Computed values

Task: estimate the hybrid DFT (HSE06) result for CdAt2 (C2/m).
Answer: computed band-gap energy 2.16 eV

Task: estimate the LDA+U result for substitutional Au on the Ti site in TiS3 (titanium trisulphide) (P2_1/m) (sublattice concentration 1/8) (remark: doubtful: the moment doesn't fit the electron count, so bands are partly filled on this k-mesh).
Answer: net spin magnetic moment per cell 0.556 μ_B and highest spin moment of any atom 0.080 μ_B

Q: What does DFT (r2SCAN) give for ordered Sr1.25Ca0.75Si (Pm)?
A: The length of lattice vector a is 8.110 angstrom, the b-axis lattice constant is 4.983 angstrom and the c is 9.219 angstrom.

Task: estimate the r²SCAN+D3(BJ)+SOC result for a (110) slab of Y-Ag compound Y5Ag (P4/mmm) (5.0 Å thick film).
Answer: N(E) within ~0.2 eV of EF 2.023 states/eV per atom

Q: What does DFT-PBEsol give for a (001) slab of LaCoGe2 (lanthanum cobalt germanide) (Cmcm) (6.3 Å thick film)?
A: The N(E) within ~0.2 eV of EF is 0.774 states/eV per atom.

Task: estimate the vdW-DF3-opt2 result for ordered Ba0.5Sr0.25Ca0.25 (F-43m).
Answer: N(E) within ~0.4 eV of EF 1.471 states/eV per atom

Q: What does DFT-PBEsol give for the (110) surface of TiVRhGa (F-43m) (4.3 Å film)?
A: The magnetic moment is 0.73 μ_B/atom.

Q: What does TASK give for substitutional P on the Mg site in zinc blende magnesium telluride (sublattice concentration 1/16)?
A: The net spin magnetic moment per cell is 0.987 μ_B and the highest spin moment of any atom is 0.335 μ_B.

Task: estimate the DFT (r2SCAN) result for the (100) surface of V2HfMoO8 (Cmm2) (9.8 Å film) (remark: doubtful: it includes the strain energy of another functional's geometry).
Answer: surface energy γ 0.94 J/m2

Task: estimate the hybrid DFT (HSE06) result for substitutional Zr on the Bi site in a sheet of Bi2S3Sb2Te3 (sublattice concentration 1/4) (remark: doubtful: it includes the strain energy of another functional's geometry).
Answer: energy of substitution -2.71 eV

Q: What does hybrid DFT (HSE06) give for substitutional S on the Br site (3-fold site) in ordered Cs0.6Li0.4Br (Cm) (sublattice concentration 1/15)?
A: The computed widest band gap in the vicinity of the Fermi level is 3.008 eV, the computed gap between the highest occupied and lowest unoccupied levels is 1.985 eV, the net spin magnetic moment per cell is 1 μ_B and the highest spin moment of any atom is 0.642 μ_B.

Q: What does MACE-MPA-0 (machine-learned potential) give for Cd2HgZnS4 (cadmium mercury zinc sulfide) (I-42m)?
A: The Voigt–Reuss–Hill shear modulus is 17.96 GPa, the polycrystalline Young's modulus (Hill) is 48.47 GPa, the C11 is 66.20 GPa, the C12 is 47.67 GPa, the C13 is 47.57 GPa and the C33 is 64.65 GPa.

When undoped AgAlO2 (3-layer polytype, R-3m) is measured, the band gap is 3.2 eV (powder, diffuse reflectance).
Q: What does DFT-PBEsol give for Br substituting for O in delafossite AgAlO2 (R-3m) (1 in 14)?
A: The computed widest band gap in the vicinity of the Fermi level is 1.047 eV and the computed gap between the highest occupied and lowest unoccupied levels is 0.000 eV.

Q: What does DFT (r2SCAN) give for a (0001) slab of Pd-Ag compound Pd3Ag (P6_3/mmc) (4.6 Å thick film)?
A: The average distance from each atom to its closest neighbor is 2.744 angstrom, the extent of the slab's atomic coordinates along the surface normal is 2.552 angstrom and the shortest nearest-neighbor distance is 2.729 angstrom.

Q: What does hybrid DFT (HSE06) give for a (100) slab of Pd-Al compound PdAl3 (Pnma) (16.8 Å thick film) (remark: doubtful: it includes the strain energy of another functional's geometry)?
A: The surface energy γ is 1.53 J/m2.

Q: What does DFT (r2SCAN) give for a neutral Se vacancy (site 6 of 6) in Cd5ZnSe6 (P3m1) (36-atom cell, from the pure elements)?
A: The ΔEf is 3.15 eV.

Measurements on DyH2 (Fm-3m) find a = 5.205 Å (fluorite, 298 K) and a density of 7.76 g/cm³ (fluorite).
Q: What does DFT-PBEsol give for DyH2 (dysprosium dihydride) (Fm-3m)?
A: The length of lattice vector a is 5.197 angstrom, the crystallographic density Dx is 7.786 g/cm3, the average distance from each atom to its closest neighbor is 2.250 angstrom and the shortest nearest-neighbor distance is 2.250 angstrom.

Task: estimate the DFT-PBEsol result for a (100) slab of Mo-Co-Ni compound MoCo2Ni (I-4m2) (3.5 Å thick film).
Answer: magnetic moment 0.47 μ_B/atom

Q: What does PET-MAD-S 1.6 (machine-learned potential) give for a neutral Li interstitial in SiGe (Pmmn) (32-atom cell, Ge-rich)?
A: The ΔEf is -0.28 eV.

Q: What does PET-OMat-S (machine-learned potential) give for Mo8Rh4AlNi3 (I4/mmm)?
A: The volume per atom is 14.2 Å³ per atom.

Q: What does hybrid DFT (HSE06) give for substitutional Ag on the Cu site in Pd-Cu compound Pd2Cu (I4/mmm) (sublattice concentration 1/9)?
A: The energy of substitution is 0.47 eV.

Task: estimate the HISS+SOC result for a (010) slab of RbC (rubidium carbide) (Pnma) (7.0 Å thick film).
Answer: computed min. direct gap 3.525 eV

Task: estimate the DFT (r2SCAN) result for Ni9HfTi8 (P31m).
Answer: N(E) within ~0.4 eV of EF 1.088 states/eV per atom and energy of mixing ΔE_mix (reference states: NiTi and NiHf, both in space group P31m) 20.85 meV atom⁻¹

Task: estimate the rigid-ion Morse (force field) result for Zr2TiSnO8 (zirconium titanium tin oxide) (C222).
Answer: B0 188 GPa